First-principles data

Task: estimate the r2SCAN result for Nb1 O5 V1 [#9].
Answer: ion-clamped dielectric constant 4.76, min. optical phonon freq. (Γ point) 67 1/cm, wavenumber of the highest vibrational mode at the Brillouin zone center with TO–LO splitting 1012 1/cm and mean wavenumber of the polar vibrational modes 213 1/cm

Q: What does r2SCAN give for C1 K1 N2 Tl1 [#8]?
A: The mass per unit volume is 5.01 g/cm³, the ΔE vs. competing phases is 85 meV/atom and the atomization energy per atom is 4.24 eV atom⁻¹.

In experiments on K2S2O6 (P321), the volume is 17.40 Å³/atom (diffraction).
Task: estimate the r2SCAN result for K2S2O6 [P321].
Answer: cell volume per atom 17.4 Å^3/atom

Q: What does DD-RSH-CAM with spin-orbit coupling give for Al1 B1 Cs2 H8 O8 [#81]?
A: The calculated bandgap is 9.56 eV.

Q: What does r2SCAN+D4 give for HgIBr (mercury(II) bromide iodide) [#36]?
A: The magnetization M is 0.00 Bohr magnetons per atom.

Task: estimate the r2SCAN+rVV10 result for Na2LuInO4 [R-3m].
Answer: magnetization M 0.00 Bohr magnetons per atom

Q: What does r2SCAN give for Cs1 Li1 Pb1 S2 [#119]?
A: The mass per unit volume is 4.35 g/cm³.

Task: estimate the r2SCAN result for O7 Rb2 Sr1 Ta2 [#139].
Answer: mass per unit volume 6.74 g/cm³, ΔE vs. competing phases -51 meV/atom and atomization energy per atom 6.24 eV atom⁻¹

Task: estimate the r2SCAN+rVV10 result for I2 N2 Th1 Zr1 [#59].
Answer: conduction-band density of states effective mass 0.75 m₀, lightest principal electron mass 0.27 m₀, splitting between the lowest and next conduction bands at the conduction band minimum 1.71 eV, DOS effective mass m$_d$* for holes 4.08 m₀, hole effective mass in the lightest direction 0.72 m₀ and energy separation between the highest and second-highest valence bands at the VBM k-point 0.92 eV

Task: estimate the PBEsol result for Li3Pd4Pb [P4/mmm].
Answer: enthalpy of formation -0.41 eV atom⁻¹

Q: What does PBEsol, fully quasi-harmonic give for B2 TmTl?
A: The mean linear thermal expansion coefficient at 300 K (full QHA, PBEsol) is 19.5 ppm/°C.

Q: What does r2SCAN+rVV10 give for MgCoGe [P4/nmm] (remark: the magnetic order is undecided)?
A: The maximum local magnetic moment is 0.23 Bohr magnetons, the magnetic polarization J is 0.00 T, the modulus of the electron spin polarization P(E$_F$) is 0.0 % and the E(lowest non-FM order) − E(FM) is 0.0 meV per magnetic atom.

Q: What does r2SCAN give for Li3NbO4 [I-43m]?
A: The magnetization M is 0.00 Bohr magnetons per atom.

In the lab, I1 Se2 Tl5 (I4/mcm) shows a formation enthalpy of -345.3 kJ/mol (298 K, EMF).
Q: What does PBE give for I1 Se2 Tl5 [#140]?
A: The enthalpy of formation is -0.45 eV atom⁻¹.

Task: estimate the r2SCAN+rVV10 result for Cs$_2$HfCl$_6$ (cesium hafnium chloride) [#225].
Answer: ε$_s$ 5.5

Q: What does r2SCAN, static, by perturbation theory give for Ba2 O8 Si1 Ti2 [#7]?
A: The static Kurtz–Perry coefficient d$_{KP}$ is 4.73 pm/V and the zero-frequency NLO coefficient d for co-polarized fields, maximized over direction is 6.60 pm/V.